First-principles data

Tl$_4$CdSb$_4$Te (No. 160)
functional: PBEsol
B$_0$: 36 GPa

InHCl (I4/mmm), at 2 GPa
functional: HISS
calculated minimum direct energy gap: 3.534 eV

PbMg$_2$SiSb$_4$ (No. 82), -0.8% biaxial strain in the (001) plane
functional: PBEsol
frequency of the lowest Γ-point optical mode (negative values denote imaginary frequencies): 31.32 cm⁻¹

paraelectric Al$_2$BaO$_4$, -1.5% uniaxial strain along [1-100]
functional: rigid-ion Morse (force field)
volume per atom: 14.7 Å³/atom
lab value: unstrained Al2BaO4 (P6322): volume 14.88 Å³/atom (diffraction)

A15 GaV$_3$
functional: AM05
density of states within about 0.2 eV of the Fermi energy: 1.822 states/eV per atom

AlCoMnTa (No. 216)
functional: PBEsol
remark: without LO-TO splitting
ω$_{max}$(Γ): 338 cm⁻¹

MgAgKSeS (No. 2)
functional: r2SCAN
volume per atom: 27.1 Å³/atom

Ir$_2$Ru (No. 164)
functional: r2SCAN
lattice parameter a: 2.703 Å
unit-cell parameter c: 6.628 Å
mass density: 19.23 g/cm³
mean nearest-neighbour distance: 2.675 Å